First-principles data

titanium monophosphide [P6$_3$/mmc, No. 194] by r²SCAN -> theoretical electronic band gap 0.00 eV
BeZnSe2 [P-4m2] by PBE0@PBE -> theoretical electronic band gap 4.23 eV
CaMg2Bi2 [P-3m1], at 4 GPa by HSE06@PBE -> theoretical electronic band gap 1.08 eV
beryllium zinc sulfide (BeZnS$_2$) [P-4m2, No. 115] by GGA-PBEsol -> theoretical electronic band gap 2.92 eV
rock-salt barium telluride by LDA -> theoretical electronic band gap 1.34 eV
B1 lithium chloride by HSE06@PBE -> theoretical electronic band gap 7.87 eV [observed: band gap = 9.4 eV (NaCl structure)]
zinc-blende cadmium telluride [F-43m, No. 216] by GW (G0W0@PBE) -> theoretical electronic band gap 1.43 eV [observed: band gap = 1.49 eV (zincblende, 298 K, direct)]
Al3BAs4 [P-43m] by GGA-PBEsol -> theoretical electronic band gap 0.53 eV
FeSi-type ruthenium monosilicide [P2$_1$3, No. 198] by HSEsol -> theoretical electronic band gap 0.76 eV [observed: band gap = 0.26 eV (electrical transport)]
zinc-blende aluminum arsenide by GW (G0W0@PBE) -> theoretical electronic band gap 2.02 eV [observed: band gap = 2.2 eV (0 K)]
gallium aluminum nitride (Ga$_2$AlN$_3$) [I-4m2, No. 119], biaxial ε$_∥$ = -0.5%, (001) plane by HSE06 -> theoretical electronic band gap 3.79 eV [observed: Ga2AlN3 (alloy, P63mc): band gap = 4.09 eV (film, photoluminescence peak)]
ordered Ga$_{0.5}$In$_{0.5}$N [P3m1, No. 156] by HSE06@PBE -> theoretical electronic band gap 1.24 eV [observed: Ga0.5In0.5N (alloy, wurtzite, P63mc): band gap = 1.75 eV (film, 295 K, optical absorption)]